* Ba3TiO5 (space group I4/mcm): r²SCAN+rVV10 magnetic moment per atom 0.0 Bohr magnetons per atom
* Zn4Al4Mo3O16 (space group P6_3mc): DFT (r2SCAN) theoretical density 5.47 g/cm^3, formation energy ΔEcp relative to the most competing phases 58 meV/atom, E_coh 5.46 eV per atom
* TaNbSe6 (space group P2_1/m): DFT-PBE atomic volume 24 Å³ per atom
* Na7Pd2As (space group C2/m), no spin: DFT (r2SCAN) computed energy gap 0.0 eV
* Ba2Au (space group R-3m): DFT (r2SCAN) heat of formation -0.6 eV per atom
* YbPdAl (space group Pnma): DFT-PBEsol average linear CTE at 300 K from full quasi-harmonic PBEsol calculations 13.9 10⁻⁶/K, PBEsol thermal expansion mode cancellation ratio −α_neg/α_pos at 300 K 0.0 %, mismatch of mean αL(300 K) with 21 × 10⁻⁶ K⁻¹ (DFT-PBEsol) 8.0 10⁻⁶/K
* CaPdCd2 (space group Cmcm): DFT (r2SCAN) mean absorption cross section per unit volume of a small sphere in water at wavelengths from 700 to 1350 nm 3.6 μm² per μm³, mean absorption cross section per unit volume of a small sphere in water at wavelengths from 400 to 700 nm 28.9 μm² per μm³
* Na6CdTe4 (space group P6_3mc): r²SCAN+rVV10 frequency of the lowest Γ-point optical mode 31 cm^-1, frequency of the highest optical mode at the Γ point (LO–TO splitting included) 218 cm^-1, mean infrared-active phonon frequency 112 cm^-1
* NaSrSb (space group Pnma): HSE06+D3 atomic volume 30 Å³ per atom
* YbAlF5 (space group C2/c): DFT (r2SCAN) atomic volume 14 Å³ per atom
* Sc2SnB2 (space group R-3m): DFT (r2SCAN) magnetic moment per atom 0.0 Bohr magnetons per atom
* ThAu (space group Cmcm): DFT (r2SCAN) theoretical density 13.67 g/cm^3
* Li4BaCd (space group P-3m1): r²SCAN+rVV10 frequency of the highest optical mode at q = 0 neglecting LO–TO splitting 354 cm^-1, frequency of the lowest-lying optical mode 19 cm^-1, Ba vibrational wavenumber (in phase with its own images) 50 cm^-1
* Ba2LaTaO6 (space group C2/m): DD-r²SCANH with spin-orbit coupling computed energy gap 6.0 eV
* K3Tl2Cl5 (space group P4/mmm): r²SCAN+rVV10 atomic volume 27 Å³ per atom
* YNiSi2 (space group Cmcm): r²SCAN, from the optical spectrum Drude plasma energy ħω_p 4.81 eV
* SrHf2Se4 (space group P2/m): r²SCAN+rVV10 magnetic moment per atom 0.0 Bohr magnetons per atom
* DyYO2Se (space group P-3m1), temperature: 300: Boltzmann equation in PET-OMat, on a structure that the potential relaxed and DFT didn't average phonon thermal conductivity at 300 K from Boltzmann transport with an ML potential 8.31 W/(m·K), directionally averaged lattice thermal conductivity κL of the isotopically pure crystal at 300 K from the phonon BTE with an ML potential 8.76 W/(m·K), relative contribution of four-phonon processes to the scattering of heat-carrying modes at 300 K, from the Boltzmann transport equation with a machine-learned potential 5 %, mean free path above which phonons carry half of the heat at 300 K (Boltzmann transport, machine-learned potential) 31.7 nm
* Li5Zn2Al5H4 (space group R-3m): r²SCAN+rVV10 magnetic moment per atom 0.0 Bohr magnetons per atom
* Na2TiTeO6 (space group R3): DFT (r2SCAN) theoretical density 4.26 g/cm^3, formation energy ΔEcp relative to the most competing phases -41 meV/atom, E_coh 4.74 eV per atom
* 2H beta-GaSe: hybrid DFT (HSE06) computed smallest direct band-gap energy Eg,dir 1.90 eV; vs measured: smallest direct gap = 1.97 eV (powder, diffuse reflectance)
* LiClF2 (space group R-3m): r²SCAN+rVV10 atomic volume 13 Å³ per atom
* Y2TeO6 (space group P321): a calculation of effective masses (r²SCAN on HSE06's structure, without spin-orbit coupling) average hole effective mass 7.44 m_e, conduction-band density of states effective mass 0.80 m_e, m*e along the lightest axis 0.75 m_e, maximum directional electron effective mass 1.01 m_e, interband spacing to the next-higher band at the electron band edge 0.17 eV, density of states effective mass of holes mdh 7.77 m_e
* Na5TaO5 (space group C2/c): r²SCAN, of the electrons alone, at long wavelengths refr. index 1.662, refractive index anisotropy (Δn) 0.084
* Rb2Zn3GaP4 (space group C222): DFT (r2SCAN) heat of formation -0.5 eV per atom
* AgBrCl6 (space group R-3): r²SCAN+rVV10 computed smallest direct band-gap energy Eg,dir 0.74 eV
* KBiO2 (space group R-3m): r²SCAN+rVV10 heat of formation -1.4 eV per atom
* AlB2-type ScB2: linear response in r²SCAN electron-phonon coupling constant λ 0.32
* ScAl2Te4 (space group R-3m): DFT-PBEsol heat of formation -0.6 eV per atom
* Hg2ZnTe2I2 (space group P1): r²SCAN+rVV10 theoretical density 6.56 g/cm^3, formation energy ΔEcp relative to the most competing phases 46 meV/atom, E_coh 1.93 eV per atom
* YAlSi (space group Cmcm): DFT (r2SCAN) theoretical density 4.07 g/cm^3, formation energy ΔEcp relative to the most competing phases -12 meV/atom, E_coh 4.80 eV per atom, total DOS at the Fermi energy 0.28 per eV per atom
* ullmannite-type PdSbTe: DFT (r2SCAN) ρph(300 K) along the best-conducting direction (r2SCAN) 29.22 μΩ-cm, resistivity ratio of the least conductive to the most conductive direction at the r2SCAN level 1, ρph(77 K) from Ziman's formula with r2SCAN 5.66 μΩ-cm, temperature coefficient of the phonon-limited resistivity at 300 K in r2SCAN 0.348 % per K, τ_Drude (300 K, r2SCAN) 12.2 fs, Drude plasma frequency calculated with r2SCAN 3.71 eV